EuCo4P3 (P4/mmm), -2% biaxial strain in the (001) plane
functional: SevenNet-l3i5 (machine-learned potential)
volume: 14 Å³ per atom

Ta2Ni (I4/mmm, tetragonal)
functional: r2SCAN meta-GGA
volume: 15 Å³ per atom
experiment: Ta2Ni (I4/mcm): volume 15.55 Å³/atom (diffraction)

P8Se11S (P1, triclinic)
functional: r2SCAN+D3(BJ)
volume: 25 Å³ per atom

Pb5SnSe6 (P-3m1, trigonal)
functional: PET-OMAD-S (machine-learned potential)
volume: 28 Å³ per atom

Mn3Co5 (Pmm2, orthorhombic), (001)-plane biaxial strain: +4.5%
functional: DFT (PBEsol)
remark: doubtful
volume: 11 Å³ per atom

Li2WF6 (P-31m, trigonal), P-31m-ordered, unlike-pair fraction 67%
functional: DFT (PBEsol)
volume: 11 Å³ per atom

C4F12O5Sb2 (C2/c, monoclinic), 1 GPa
functional: vdW-DF3-opt1
volume: 13 Å³ per atom
experiment: C4F12O5Sb2 (C2/c) at ambient pressure: volume 14.76 Å³/atom (diffraction)

Ag6Cu (C2/m, monoclinic)
functional: GFN1-xTB (tight binding)
volume: 18 Å³ per atom